DFT results

Task: estimate the PBE result for Cu$_{6}$NiPt in P4/mmm ((001) in-plane biaxial strain of +4.5%, no out-of-plane cell relaxation).
Answer: DOS within ~0.2 eV of E$_{F}$ 0.530 states/eV per atom and half-trace of the in-plane stress tensor (compression negative) 11.68 GPa

Task: estimate the PBE+D3(BJ) result for ordered GaTe$_{0.5}$Se$_{0.5}$ in P-3m1 (ε_[1-100] = +0.75%, uniaxial) (remark: without LO-TO splitting).
Answer: ω$_{max}$(Γ) 293 cm⁻¹

Q: What does SevenNet-l3i5 (machine-learned potential) give for Au$_{4}$CeSi$_{2}$ in Cmmm ((100) in-plane biaxial strain of -3%)?
A: The V/N is 18.7 A^3/atom.

Q: What does PBEsol give for Cu2ZnSnS4 in I-42m?
A: The C44 is 42.66 GPa.

Task: estimate the GFN1-xTB (tight binding) result for hcp ruthenium ((10-10) in-plane biaxial strain of +3%, no out-of-plane cell relaxation).
Answer: energy difference ΔE with respect to the unstrained lattice 39.44 meV/atom and half-trace of the in-plane stress tensor (compression negative) 12.88 GPa

Q: What does BLYP give for ordered Hf$_{0.5}$Ti$_{0.5}$Mo in P2/m (at 6 gigapascals)?
A: The DOS within ~0.2 eV of E$_{F}$ is 1.079 states/eV per atom.

Q: What does PBE give for Sc$_{2}$YN$_{3}$ in P-3m1 ((0001) in-plane biaxial strain of -0.8%) (remark: without LO-TO splitting)?
A: The ω$_{max}$(Γ) is 613 cm⁻¹.

Task: estimate the PBEsol result for a two-dimensional structure of RhTaS$_{4}$.
Answer: electron affinity χ 5.46 eV

Q: What does PBEsol give for a sheet of ZrTe2 (+1.5% biaxial strain in its plane)?
A: The lowest q = 0 optical phonon frequency ν$_{opt}$ (minus sign if imaginary) is 96.53 cm⁻¹.

Q: What does MACE-MPA-0 (machine-learned potential) give for ordered CoGe$_{0.5}$Si$_{0.5}$ in P2$_{1}$?
A: The ΔH$_{f}$ is -0.39 eV per atom.

Task: estimate the PBEsol result for spinel cadmium indium sulfide.
Answer: V/N 22.8 A^3/atom
Measurements on it find a volume of 22.48 Å³/atom (diffraction).

Q: What does HSE03 give for lanthanum scandate (LaScO$_{3}$) in P3m1?
A: The calculated minimum vertical band gap is 5.152 eV.
Measurements on LaScO3 (Pnma) find a band gap of 6.0 eV (onset of optical conductivity).

Task: estimate the SevenNet-l3i5+D3(BJ) (machine-learned potential) result for Ba2SrTi3O9 in Pmm2 (-0.5% uniaxial strain along [100]).
Answer: energy difference ΔE with respect to the unstrained lattice 0.213 meV/atom and uniaxial stress σ (positive in tension) -1.063 GPa

Task: estimate the PBE result for R8 Ge in R-3.
Answer: DOS within ~0.2 eV of E$_{F}$ 0.141 states/eV per atom

Task: estimate the PBE0@PBE result for ordered GeS$_{0.5}$Se$_{0.5}$ in Pmc2$_{1}$ ((001) in-plane biaxial strain of +1.5%).
Answer: calculated minimum vertical band gap 2.449 eV
Experiment gives unstrained GeS0.5Se0.5 (alloy, Pnma) a smallest direct gap of 1.38 eV (polarised absorption and photoreflectance).

Q: What does PBEsol give for ordered Cd$_{0.25}$Zn$_{0.75}$S in P3m1 ((0001) in-plane biaxial strain of -1%)?
A: The lattice strain perpendicular to the (0001) planes is 0.692 %.

Task: estimate the PBEsol result for FeLiF$_{3}$ in Cmc2$_{1}$ ((001) in-plane biaxial strain of +2.4%).
Answer: magnetic moment per atom 0.00 μB/atom

Q: What does r²SCAN+rVV10 give for FeMgO$_{3}$ in R-3 ((0001) in-plane biaxial strain of +4.5%, no out-of-plane cell relaxation)?
A: The magnetic moment per atom is 0.55 μB/atom.

Task: estimate the PET-OMAD-S (machine-learned potential) result for AuBa$_{2}$SbS$_{4}$ in Pmmm.
Answer: ΔH$_{f}$ -0.94 eV per atom

Q: What does PBE give for rutile nickel fluoride in P4$_{2}$/mnm?
A: The length of lattice vector a is 4.715 Å, the c lattice constant is 3.094 Å, the mass density is 4.669 g/cc and the average nearest-neighbor distance is 2.021 Å.
As measured, NiF2 (P42/mnm) has a = 4.65, c = 3.08 Å (rutile) and a density of 4.7 g/cm³ (tetragonal).

Q: What does PET-OMat-S (machine-learned potential) give for RuFe in Cmmm?
A: The ΔH$_{f}$ is 0.27 eV per atom.

Task: estimate the PBEsol result for paraelectric lithium niobate ((0001) in-plane biaxial strain of -1.5%).
Answer: energy difference ΔE with respect to the unstrained lattice 4.323 meV/atom and half-trace of the in-plane stress tensor (compression negative) -4.485 GPa

Task: estimate the r²SCAN result for hafnium (Hf) in Fm-3m.
Answer: V/N 22.3 A^3/atom
In experiments on Hf (P63/mmc), the volume is 22.35 Å³/atom (diffraction).

Q: What does EAM (force field) give for Mo$_{3}$W$_{4}$Ta in Cmmm (ε_[010] = +1%, uniaxial)?
A: The V/N is 16.1 A^3/atom.

Task: estimate the PBE result for SnCu$_{3}$O in P-4m2.
Answer: V/N 15.1 A^3/atom

Q: What does PBE+U give for Ni$_{3}$LiCs$_{2}$F$_{12}$ in C2/m?
A: The length of lattice vector a is 12.23 Å, the lattice constant b is 7.285 Å, the c lattice constant is 7.135 Å and the β (conventional cell) is 123.4 degrees.

Task: estimate the PBEsol result for Ga4Al2P5Sb in Cm (-1.6% biaxial strain in the (010) plane).
Answer: V/N 21.0 A^3/atom

Task: estimate the Stillinger-Weber (force field) result for CdZn4SSe4 in R3m (remark: without LO-TO splitting).
Answer: ω$_{max}$(Γ) 430 cm⁻¹

Q: What does MACE-MPA-0 (machine-learned potential) give for ordered AgAlSe$_{0.5}$S$_{1.5}$ in C2?
A: The V/N is 22.7 A^3/atom.

Task: estimate the PBEsol result for Heusler SnNi$_{2}$V.
Answer: mass density 8.988 g/cc, average nearest-neighbor distance 2.582 Å, length of lattice vector a 5.964 Å and mean distance d$_{avg}$ of the 8 nearest atoms from the Ni site 2.582 Å
Experiment gives it a = 6.04 Å (L2_1).

Q: What does MEAM (force field) give for NiTi$_{2}$ in Fd-3m (at 3 gigapascals)?
A: The V/N is 14.3 A^3/atom.
When NiTi2 (Fd-3m) at ambient pressure is measured, the volume is 15.11 Å³/atom (diffraction).

Q: What does GLLB-SC give for ordered Sn$_{1.5}$Ge$_{1.5}$N$_{4}$ in C2 (ε_[100] = +1%, uniaxial)?
A: The calculated minimum vertical band gap is 1.734 eV.